Computed values

AuIn in Pm-3m
functional: GGA-PBE
density: 12.00 g/cm³
mean distance to the nearest neighbour: 3.037 Å
lattice constant a: 3.507 Å
mean distance from the Au site to its 8 nearest neighbours: 3.037 Å

NiAs-type MgTe in P63/mmc, at 3 GPa
functional: GGA-PBE
density: 5.005 g/cm³
mean distance to the nearest neighbour: 2.932 Å
shortest distance from Mg to another atom: 2.932 Å
experiment: MgTe (wurtzite, P63mc) at ambient pressure: density = 3.85 g/cm³

HfRuSi in P-62m
functional: r²SCAN
density: 10.98 g/cm³
mean distance to the nearest neighbour: 2.559 Å
lattice constant a: 6.628 Å
lattice constant c: 3.668 Å
mean distance from the Ru site to its 12 nearest neighbours: 2.793 Å
experiment: a = 6.643, c = 3.646 Å

CoPtCu4 in R-3m
functional: GGA-PBEsol
density: 9.792 g/cm³
mean distance to the nearest neighbour: 2.354 Å
lattice constant a: 3.840 Å
lattice constant c: 20.25 Å
mean distance from the Pt site to its 8 nearest neighbours: 2.479 Å

MgSiN2 in R-3m
functional: GGA-PBEsol
density: 3.956 g/cm³
mean distance to the nearest neighbour: 1.985 Å
lattice constant a: 2.831 Å
lattice constant c: 14.59 Å
shortest distance from Mg to another atom: 2.158 Å
experiment: a = 2.838, c = 14.558 Å (powder); MgSiN2 (Pna21): density = 3.12 g/cm³ (X-ray density, X-ray powder diffraction)

InBNSb in Pmm2
functional: rev-vdW-DF2
density: 5.765 g/cm³
mean distance to the nearest neighbour: 1.859 Å
lattice constant a: 2.875 Å
lattice constant b: 6.084 Å
lattice constant c: 8.608 Å
mean distance from the In site to its first shell of neighbours: 2.226 Å

TaMoSe4 in Pm
functional: rev-vdW-DF2
density: 7.804 g/cm³
mean distance to the nearest neighbour: 2.563 Å
lattice constant a: 5.874 Å
lattice constant b: 3.384 Å
lattice constant c: 6.647 Å
β of the conventional cell: 107.3 °

NbWS3Se in P3m1
functional: PBE+D3(BJ)
density: 6.727 g/cm³
mean distance to the nearest neighbour: 2.456 Å
lattice constant a: 3.249 Å
lattice constant c: 12.20 Å
mean distance from the W site to its 6 nearest neighbours: 2.428 Å

Cs2Zn3N2Te in P6/mmm
functional: GGA-PBE
density: 4.091 g/cm³
mean distance to the nearest neighbour: 2.500 Å
lattice constant a: 6.398 Å
lattice constant c: 7.072 Å
mean distance from the Te site to its 6 nearest neighbours: 3.694 Å

In5NP3As in P1, P1-ordered
functional: GGA-PBE
density: 5.106 g/cm³
mean distance to the nearest neighbour: 2.438 Å
lattice constant a: 7.094 Å
lattice constant b: 7.094 Å
lattice constant c: 10.94 Å

Ga6PAs2Sb3 in Pm
functional: GGA-PBEsol
density: 5.327 g/cm³
mean distance to the nearest neighbour: 2.472 Å
lattice constant a: 7.170 Å
lattice constant b: 4.139 Å
lattice constant c: 10.13 Å
β of the conventional cell: 90.02 °

cubic TiAl3
functional: GGA-PBEsol
density: 3.465 g/cm³
mean distance to the nearest neighbour: 2.795 Å
lattice constant a: 3.952 Å
mean distance from the Ti site to its 12 nearest neighbours: 2.795 Å
experiment: a = 3.967 Å (metastable L1_2, AuCu3 type, made by mechanical alloying); TiAl3 (D0_22, I4/mmm): density = 3.369 g/cm³

GaS in Fm-3m
functional: PBE+D3(BJ)
density: 4.808 g/cm³
mean distance to the nearest neighbour: 2.600 Å
lattice constant a: 5.200 Å
shortest distance from Ga to another atom: 2.600 Å
experiment: GaS (hexagonal, P63/mmc): density = 3.75 g/cm³

rock-salt GeS in Fm-3m
functional: GGA-PBEsol
density: 4.589 g/cm³
mean distance to the nearest neighbour: 2.666 Å
lattice constant a: 5.331 Å
mean distance from the S site to its 6 nearest neighbours: 2.666 Å
experiment: GeS (amorphous): density = 3.31 g/cm³ (freshly precipitated powder)

wurtzite HgSe
functional: GGA-PBEsol
density: 7.979 g/cm³
mean distance to the nearest neighbour: 2.661 Å
lattice constant a: 4.348 Å
lattice constant c: 7.106 Å
mean distance from the Hg site to its 4 nearest neighbours: 2.663 Å
experiment: HgSe (zincblende, F-43m): density = 8.2 g/cm³ (300 K)

InZnH3 in Pm-3m
functional: GGA-PBE
density: 5.264 g/cm³
mean distance to the nearest neighbour: 2.093 Å
lattice constant a: 3.866 Å
mean distance from the In site to its 12 nearest neighbours: 2.734 Å

zinc-blende GaAs in F-43m, uniaxial strain ∥ [001]: -3%
functional: GGA-PBE
density: 5.064 g/cm³
mean distance to the nearest neighbour: 2.489 Å
shortest distance from Ga to its first shell of neighbours: 2.489 Å
longest distance from Ga to its first shell of neighbours: 2.489 Å
mean transverse strain: 0.965 %
experiment: unstrained GaAs (F-43m): density = 5.318 g/cm³ (298 K)

Bi2SbS3 in P3m1
functional: PBE+D3(BJ)
density: 6.805 g/cm³
mean distance to the nearest neighbour: 2.802 Å
lattice constant a: 4.041 Å
lattice constant c: 21.95 Å
mean distance from the S site to its first shell of neighbours: 2.821 Å

RuPdIrSi6 in P3m1
functional: LDA
density: 6.968 g/cm³
mean distance to the nearest neighbour: 2.417 Å
lattice constant a: 3.992 Å
lattice constant c: 9.810 Å
mean distance from the Ir site to its 8 nearest neighbours: 2.446 Å

BaAl2TiO6 in R32
functional: GGA-PBEsol
density: 5.175 g/cm³
mean distance to the nearest neighbour: 1.923 Å
lattice constant a: 5.287 Å
lattice constant c: 13.32 Å
mean distance from the Ti site to its 3 nearest neighbours: 1.896 Å

TiMoN2 in P-6m2
functional: r²SCAN
density: 6.260 g/cm³
mean distance to the nearest neighbour: 2.027 Å
lattice constant a: 3.511 Å
lattice constant c: 4.269 Å
mean distance from the Ti site to its 5 nearest neighbours: 2.070 Å

CuSbS2 in R3m
functional: r²SCAN
density: 4.749 g/cm³
mean distance to the nearest neighbour: 2.360 Å
lattice constant a: 3.717 Å
lattice constant c: 21.87 Å
mean distance from the S site to its first shell of neighbours: 2.233 Å
experiment: CuSbS2 (chalcostibite, Pnma): density = 4.95 g/cm³

Hg2SSe in P3m1
functional: GGA-PBE
density: 7.351 g/cm³
mean distance to the nearest neighbour: 2.635 Å
lattice constant a: 4.337 Å
lattice constant c: 28.41 Å
mean distance from the Hg site to its 4 nearest neighbours: 2.660 Å

SnC2O6 in C2
functional: GGA-PBEsol
density: 4.456 g/cm³
mean distance to the nearest neighbour: 1.446 Å
lattice constant a: 8.640 Å
lattice constant b: 4.081 Å
lattice constant c: 5.048 Å
β of the conventional cell: 91.24 °